Q: What does vdW-DF3-opt2 give for the tetragonal MgY2S3 (100) surface [I4/mmm, #139] (7.6-Å-thick slab)?
A: The work function Φ is 3.35 eV.

Task: estimate the GLLB-SC result for monoclinic Sn2PtS6 [C2/m, #12].
Answer: hole effective mass (harmonic mean over directions) 0.777 m_0

Q: What does HISS+SOC give for a (101) film of SrNi2Ga2 (about 12 Å thick (on the ordered crystal's own axes), with Si for the outermost Ga)?
A: The work function Φ is 4.31 eV.

Task: estimate the HSEsol result for a 2D sheet of monoclinic TaSnSSe3 [Pm, #6] (4L) (remark: doubtful).
Answer: work function Φ 5.31 eV

Task: estimate the r2SCAN+rVV10 result for O substituting for S in Ag2HgGeS4 [I-42m] (1 in 16).
Answer: substitution energy E_sub -0.77 eV

Q: What does DFT-PBEsol give for the Li_Au defect in tetragonal ZrAuGe2 [P4/mmm, #123] (substituted fraction x = 1/8)?
A: The substitution energy E_sub is -0.09 eV.

Q: What does hybrid DFT (HSE06) give for Pb substituting for Hg in beta-HgS [F-43m] (6.25% Pb)?
A: The computed largest energy gap near the Fermi level is 0.794 eV and the computed ε(lowest unoccupied) − ε(highest occupied) is 0.794 eV.
As measured, HgS (F-43m) has an optical gap of 0.54 eV (film, absorption edge from transmission and reflection).

Task: estimate the r2SCAN+rVV10 result for the monoclinic ScNbO4 (110) surface [C2/m, #12] (3.7-Å-thick slab).
Answer: computed Eg 4.43 eV
Measurements on ScNbO4 (P2/c) find an optical gap of 4.8 eV (from a fit with excitons, not a Tauc plot, at room temperature, by diffuse reflectance, on a powder).

Q: What does hybrid DFT (HSE06) give for monoclinic ordered YSn0.75Si1.25 [C2, #5] (remark: doubtful: the cell and its end members may not have kept one structure)?
A: The E_mix (ref. YSi2 and YSn2, both I41/amd) is 73.73 meV atom⁻¹.

Task: estimate the SevenNet-0 (machine-learned potential) result for hexagonal Mg4Pt2InAl [P-6m2, #187].
Answer: enthalpy of formation -0.62 eV per atom

Task: estimate the DFT (LDA) result for the monoclinic Ca2Zr3O8 (100) surface [C2/m, #12] (5.2-Å-thick slab).
Answer: ionization potential 4.29 eV

Task: estimate the DFT-PBEsol result for the neutral V_P defect (4-fold site) in orthorhombic K2P3 [Fmmm, #69] (simulation box of 30 atoms).
Answer: M_tot per cell 1 Bohr magnetons and maximum spin magnetic moment on a single atom 0.129 Bohr magnetons

Task: estimate the hybrid DFT (HSE06) result for the monoclinic SrSbS2I (110) surface [P2_1/m, #11] (8.4-Å-thick slab) (remark: doubtful: the cells may differ in a second way, such as a distortion that only some of them made, so their differences needn't come from the stated change).
Answer: computed Eg 2.94 eV

Q: What does MVS give for cubic ScHf6N8 [Fm-3m, #225]?
A: The density of states within about 0.4 eV of the Fermi energy is 0.147 states/eV per atom.

Task: estimate the optPBE-vdW result for monoclinic Ga2Al10AsP7Sb4 [Cm, #8].
Answer: E_mix (ref. GaAl5As4Sb2 and GaAl5P4Sb2, both P3m1) 3.178 meV atom⁻¹

Task: estimate the DFT (LDA) result for the (11-20) surface of Ru3Co2Ni [P3m1] (7.9 Å film).
Answer: net magnetization 0.65 μB/atom

Task: estimate the DFT (LDA) result for triclinic ZnGa2S2Te2 [P1, #1].
Answer: computed largest energy gap near the Fermi level 1.238 eV and computed ε(lowest unoccupied) − ε(highest occupied) 1.238 eV

Task: estimate the MACE-MPA-0 (machine-learned potential) result for the Zn_Ga defect in orthorhombic Ba2InGaO5 [Ima2, #46] (substituted fraction x = 1/4).
Answer: substitution energy E_sub 2.21 eV

Q: What does r2SCAN+SOC give for the (001) surface of Au2Pd3Sn2 [C2/m] (19.6 Å film)?
A: The density of states within about 0.2 eV of the Fermi energy is 0.374 states/eV per atom.

Task: estimate the PBEsol+DMFT result for Ga substituting for Co in Mn7Co [Fm-3m] (1 in 4).
Answer: maximum long-time d-shell magnetic moment in the paramagnetic phase 0.876 Bohr magnetons and largest instantaneous d-shell magnetic moment 2.199 Bohr magnetons

Task: estimate the r2SCAN+rVV10 result for the tetragonal WNi2Cu (110) surface [P4/mmm, #123] (5.6-Å-thick slab).
Answer: density of states within about 0.2 eV of the Fermi energy 0.612 states/eV per atom

Q: What does r2SCAN+rVV10 give for the (10-10) surface of Sc2S3 [R-3c] (5.5 Å film)?
A: The ionization potential is 6.97 eV.

Task: estimate the hybrid DFT (HSE06) result for the (001) surface of AgSn2Bi [Cmcm] (4.3 Å film).
Answer: work function Φ 4.47 eV

Q: What does r2SCAN+SOC give for the (110) surface of BaGeP2 [I-42d] (20.3 Å film)?
A: The ionization potential is 3.84 eV.